DFT results

With r²SCAN, we obtain for a substitutional Se impurity at the O site (Se_O) in tetragonal La2Sc4Ge3O2 [I4/mmm] (substituted fraction x = 1/6) a D(E) averaged from about 0.4 eV below to about 0.4 eV above EF of 0.586 states/eV per atom.

With r²SCAN, we obtain for a substitutional Al impurity at the Ge site (Al_Ge) (site 3 of 3) in orthorhombic Ca2NbPt3Ge4 [C222] (substituted fraction x = 1/12) a D(E) averaged from about 0.4 eV below to about 0.4 eV above EF of 0.450 states/eV per atom.

With HSE, we obtain for the (110) surface of Nb2W6Mo3 [C2/m] (13.2 Å film) a D(E) averaged from about 0.2 eV below to about 0.2 eV above EF of 0.501 states/eV per atom.

With HSE, we obtain for the (010) surface of Ru2CuAl3 [Cmmm] (6.2 Å film) (remark: doubtful: it includes the strain energy of another functional's geometry) a surface energy σ of 2.30 J/m^2.

Calculations on monoclinic TaSn3S8 [P2/m] with HSE06+D3(BJ) yield a D(E) averaged from about 0.4 eV below to about 0.4 eV above EF of 0.143 states/eV per atom.

With HSE, we obtain for a substitutional Nb impurity at the Ti site (Nb_Ti) in perovskite Ti3AlC (substituted fraction x = 1/24) a substitution energy E_sub of 0.61 eV.

With GGA-PBEsol, we obtain for the (10-11) face of rhombohedral Mg2Rh3Ge2 [R-3m] (slab thickness = 3.6 Å) a surface energy σ of 1.66 J/m^2.

With WC, we obtain for tetragonal TaPd6Zn [P4/mmm] a D(E) averaged from about 0.4 eV below to about 0.4 eV above EF of 0.496 states/eV per atom.

Calculations on a substitutional Bi impurity at the Te site (Bi_Te) in monoclinic Mo2ReS5Te [Cm] (substituted fraction x = 1/4) with HSE06+D3(BJ) (remark: doubtful: it includes the strain energy of another functional's geometry) yield a substitution energy E_sub of -0.22 eV.

With GGA-PBEsol, we obtain for a substitutional Cd impurity at the Zn site (Cd_Zn) in orthorhombic Pt5PdZn2 [Pbam] (substituted fraction x = 1/8) a substitution energy E_sub of 0.59 eV.

Calculations on the (010) face of monoclinic Sc6SiSe3S2 [C2/m] (slab thickness = 5.6 Å) with r²SCAN yield a mean nearest-neighbor separation of 2.604 Å, a film thickness measured between the outermost atomic centers of 4.053 Å and a minimum nearest-neighbour distance of 2.510 Å.

Experiment gives bulk HfS0.5Se1.5 (alloy, P-3m1) a band gap of 1.35 eV (300 K, optical absorption edge). Calculations on a nanosheet of orthorhombic ordered HfS0.5Se1.5 [Pmn2_1] (number of layers: 2) with HSE06+D3 yield a calculated minimum direct energy gap of 1.361 eV and a hole eff. mass (directional harmonic avg.) of 0.205 m_e.